DFT results

1. bixbyite In2O3 [Ia-3], -1% biaxial strain parallel to (001): DFT-PBEsol cell volume per atom 13.0 A^3/atom [experimental value: unstrained In2O3 (Ia-3): volume = 12.94 Å³/atom (diffraction)]
2. MgCdGe2P4 [I-4], +2.4% biaxial strain in the (001) plane: revTPSS orientationally averaged effective hole mass (harmonic average) 0.254 m₀
3. cubic CdCu2O4 [Fd-3m]: DFT (LDA) average DOS within approximately ±0.4 eV of the Fermi level 0.866 states/eV per atom, electron spin polarization in an energy window around EF 2.14 %, maximum site-projected spin moment 0.373 μB, ΔE relative to I41/amd 58.72 meV/atom
4. hexagonal AlNb3C2 [P63/mmc]: r2SCAN+rVV10 calculated E_gap 0.00 eV
5. Na2FeO3 [Cmc21], +1% biaxial strain in the (001) plane, other dimensions held: PW91 orientationally averaged effective hole mass (harmonic average) 1.877 m₀, maximum site-projected spin moment 2.663 μB
6. rhombohedral Nb8C5 [R-3m]: DFT-PBEsol calculated E_gap 0.00 eV
7. orthorhombic Sn2SiGeO8 [Immm], -1.5% biaxial strain parallel to (001): HSE06@PBE calculated E_gap 3.73 eV
8. PbGeSi4N8 [R3m]: GFN1-xTB (tight binding) cell volume per atom 10.0 A^3/atom
9. orthorhombic Sn2Ni2Cu3Ag [Amm2], -1.5% biaxial strain parallel to (010): PET-MAD-S 1.6 (machine-learned potential) cell volume per atom 14.1 A^3/atom
10. ordered In0.375Ga0.625Se, 2D sheet, biaxial in-plane strain ε = -1%: HSE06@PBE calculated E_gap 2.89 eV
11. rhombohedral GaP [R-3m]: HSE06@PBE calculated E_gap 1.47 eV [experimental value: GaP (F-43m): band gap = 2.3 eV (p-type)]
12. PtS2, sheet, +1% biaxial strain in its plane: DFT-HSE06 calculated E_gap 2.63 eV
13. Sc3AlO6 [Cm]: DFT-PBE cell volume per atom 11.6 A^3/atom
14. TaNb2N3 [P2/m]: DFT-PBE (remark: doubtful: it includes the strain energy of another functional's geometry) formation energy from the elements -1.02 eV/atom
15. cubic YS [Fm-3m], with the lattice vectors of LaS: optB88-vdW K0 32 GPa [experimental value: unstrained YS (Fm-3m): bulk modulus = 96.95 GPa (single crystal, from ultrasonic single-crystal elastic constants)]
16. orthorhombic Ta2O5 [Pmmn]: DFT-PBEsol cell volume per atom 13.8 A^3/atom [experimental value: Ta2O5 (Pmmm): volume = 12.73 Å³/atom (diffraction)]
17. cubic Cr4AlCuS8 [F-43m], +2% biaxial strain in (111), no Poisson relaxation: PET-OMat-S (machine-learned potential) E_strained − E_unstrained 8.497 meV/atom, mean biaxial stress (tension positive) 3.776 GPa
18. trigonal Ga4Tl4S3Se5 [P3m1], -1% biaxial strain parallel to (0001): DFT (LDA) E_strained − E_unstrained 1.272 meV/atom, mean biaxial stress (tension positive) -0.789 GPa
19. NbSe2, sheet, -0.75% biaxial strain in its plane: DFT-PBE (remark: without LO-TO splitting) highest phonon wavenumber at q = 0 (without LO–TO splitting) 290 1/cm
20. orthorhombic HgCuLiI4 [P222]: DFT-PBEsol me* 0.20 m₀
21. orthorhombic ordered WS1.5Se0.5 [Pmm2]: PET-OMAD-S+D3(BJ) (machine-learned potential) total energy with respect to the Pmn21-ordered phase 1.050 meV/atom
22. Sn4Se3STe4, 2D sheet: BLYP (remark: doubtful) work function φ 5.24 eV
23. orthorhombic Sr2OF2 [Cmmm]: DFT-r2SCAN formation energy from the elements -3.48 eV/atom
24. rhombohedral AlFeLa2O6 [R-3]: DFT-PBE lattice parameter a 5.488 angstrom, lattice parameter c 13.17 angstrom, density 6.625 g/cm3, avg. NN distance rNN 2.032 angstrom
25. TaC [F-43m]: r2SCAN+SOC average DOS within approximately ±0.2 eV of the Fermi level 0.325 states/eV per atom, Fermi velocity averaged over the Fermi surface 7.451 10⁵ m/s
26. trigonal ordered InSe0.625S0.375 [P3m1]: MACE-MPA-0+D3(BJ) (machine-learned potential) cell volume per atom 29.0 A^3/atom
27. Cr [Fm-3m]: RPBE cell volume per atom 12.1 A^3/atom [experimental value: volume = 12.46 Å³/atom (diffraction)]
28. tetragonal Ti2PbSrO6 [P4/mmm], external pressure of 12 GPa: DFT-HSE06 calculated direct band gap 3.345 eV
29. orthorhombic Sn3Ag12Sb [Pmm2], -4.5% [100] uniaxial strain: DFT-PBEsol cell volume per atom 18.1 A^3/atom
30. monoclinic Pb2OF2 [C2/m]: r2SCAN+rVV10 density 7.991 g/cm3, avg. NN distance rNN 2.229 angstrom, lattice parameter a 9.178 angstrom, lattice parameter b 7.881 angstrom, lattice parameter c 5.424 angstrom, angle β between the conventional lattice vectors a and c 97.10 degrees [experimental value: Pb2OF2 (P42/nmc): density = 8.16 g/cm³ (single crystal, measured density)]
31. cubic ordered Ba0.75Ca0.25H2 [Pm-3m]: PET-MAD-S 1.6+D3(BJ) (machine-learned potential) lowest Γ-point phonon frequency excluding acoustic modes (imaginary reported as negative) 94.31 1/cm
32. TaWAs2Cl2 [P-6m2], at 4 GPa: r2SCAN+D3(BJ) average DOS within approximately ±0.2 eV of the Fermi level 0.483 states/eV per atom